Simulation summary

GGA-PBEsol gives orthorhombic CaCd3O4 (space group Pmmm) a computed smallest direct gap of 0.263 eV.
SevenNet-0 (machine-learned potential) predicts that rhombohedral CdIn4P4Se (space group R3m) has a formation energy of -0.3 eV/atom.
GGA-PBEsol predicts that InSbTe4 (space group C2/m) has a lattice constant a of 13.39 Å, a lattice constant b of 4.327 Å, a lattice constant c of 7.504 Å, a density of 6.887 g/cm³, a mean distance to the nearest neighbour of 3.012 Å and a β of the conventional cell of 124.1 °.
In the lab, Pt2Si (I4/mmm) shows a formation enthalpy of -0.64 eV/atom (298.15 K, calorimetry). GGA-PBEsol gives hexagonal diplatinum silicide a formation energy of -0.7 eV/atom.
PET-OMat-S (machine-learned potential) predicts that orthorhombic CrPt2 (space group Immm) (remark: not the ground state) has a formation energy of -0.2 eV/atom.
HSE predicts that monoclinic Al2SSe2 (space group Cc) (under biaxial strain of -2% in the (010) plane) has a computed band gap of 3.7 eV.
r²SCAN predicts that monoclinic HfZr5Ga3O3 (space group Cm) has a density of 7.814 g/cm³, a mean distance to the nearest neighbour of 2.442 Å, a lattice constant a of 5.451 Å, a lattice constant b of 9.447 Å, a lattice constant c of 7.580 Å and a β of the conventional cell of 103.8 °.
SCAN+rVV10 gives Zr4WCr (space group P4/mmm) (remark: doubtful: it includes the strain energy of another functional's geometry) a formation energy of 0.2 eV/atom.